Within r²SCAN, Sc6SiGe2Se3 (C2/m) is found to have a calculated density of 4.522 g cm⁻³, a mean nearest-neighbour (NN) spacing of 2.721 Å, an a of 6.696 Å, a lattice parameter b of 11.59 Å, a length of lattice vector c of 6.810 Å and a β (conventional cell) of 109.1 °.
Au3Sn6Bi2Sb (C2/m) was studied in r²SCAN, where its calculated density equals 9.637 g cm⁻³, its mean nearest-neighbour (NN) spacing equals 2.902 Å, its a equals 7.423 Å, its lattice parameter b equals 12.76 Å, its length of lattice vector c equals 7.141 Å and its β (conventional cell) equals 110.1 °.
Within r²SCAN, LaRhGe3 (I4mm) is found to have a calculated density of 7.690 g cm⁻³, a mean nearest-neighbour (NN) spacing of 2.590 Å, an a of 4.435 Å, a length of lattice vector c of 10.09 Å and an average Rh-site bond length (5 nearest neighbors) of 2.440 Å. In the lab, it shows a = 4.419, c = 10.049 Å (body-centred tetragonal, non-centrosymmetric, 300 K, powder XRD).
Within r²SCAN, CuAu3Sb8 (C2/m) is found to have a calculated density of 8.794 g cm⁻³, a mean nearest-neighbour (NN) spacing of 2.710 Å, an a of 10.85 Å, a lattice parameter b of 8.483 Å, a length of lattice vector c of 8.588 Å and a β (conventional cell) of 128.9 °.